DFT results

We ran r2SCAN+rVV10 on In4O11Y4 (P1, No. 1) and found that its mass density is 6.49 g/cc, its ΔE vs. competing phases is 125 meV atom⁻¹ and its cohesive energy (E_coh) is 5.90 eV per atom.

When GaO3Sc (Pnma, No. 62) is calculated with DFT-r2SCAN, the largest principal value of the r2SCAN BTE lattice thermal conductivity tensor at 300 K is 5.41 W/m-K.

We ran DFT-r2SCAN on CNbV (P3m1, No. 156) and found that its K0 is 228 GPa.

We ran DFT-r2SCAN on Sc4SiTe3 (P2/c) and found that its ħω_p (r²SCAN) is 2.79 eV, its electrical resistivity of a square nanowire 8 nm wide at 300 K (r2SCAN) is 49.1 micro-ohm cm, its electrical resistivity due to phonon scattering at 77 K, calculated with Ziman's formula and the r2SCAN functional is 5.28 micro-ohm cm, its electron transport lifetime τtr at 300 K (Drude model, r2SCAN) is 17.7 fs, its phonon-limited temperature coefficient of resistivity α (r2SCAN, 300 K) is 0.369 % per K and its resistivity anisotropy ρ_max/ρ_min (r2SCAN) is 2.33.

We ran DFT-HSE06 on Cu3VS4 (P-43m) and found that its average volume per atom is 20.3 Å³ per atom. As measured, it has a volume of 19.59 Å³/atom (diffraction).

When Lu3Te4 (Cmmm, No. 65) is calculated with DFT-r2SCAN, the average volume per atom is 31.0 Å³ per atom.

When CaLa2Te4 (I-42d) is calculated with r2SCAN+rVV10, the formation energy is -1.88 eV per atom.

We ran r2SCANh on SrMg3SnN4 (Cm) and found that its calculated electronic band gap is 2.08 eV.

We ran DFT-PBEsol on Al3La4O10 (I4/mmm, No. 139) and found that its average volume per atom is 11.5 Å³ per atom.

When Cu2MgGeSe4 (Pmn21) is calculated with DFT-r2SCAN, the shear modulus is 25 GPa and the E is 65 GPa.

We ran DFT-r2SCAN on C2WY (Pnma, No. 62) and found that its net magnetic moment μ is 0.00 μB per atom.

We ran r2SCAN+rVV10 on a (101)-oriented AsBaCdF surface (P4/nmm, No. 129) and found that its E_surf is 0.77 J/m².

We ran DFT-r2SCAN on Hg2Ir2O7 (Fd-3m, No. 227) and found that its formation energy is -0.71 eV per atom.

When BiRhTe (Pca2_1, No. 29) (temperature: 300) is calculated with Boltzmann equation in r2SCAN+rVV10 (remark: without scattering by electrons), the orientation-averaged phonon thermal conductivity at 300 K from r²SCAN Boltzmann transport calculations is 10.50 W/m-K, the minimum principal component of κph(300 K) from the BTE at the r²SCAN level is 10.12 W/m-K and the ratio of maximum to minimum directional lattice thermal conductivity at 300 K from the Boltzmann transport equation with the r2SCAN functional is 1.07.

We ran DFT-r2SCAN on MgAg2In (Fm-3m) and found that its K0 is 80 GPa.

We ran DFT-r2SCAN on BaCuLaS3 (Pnma, No. 62) and found that its net magnetic moment μ is 0.00 μB per atom.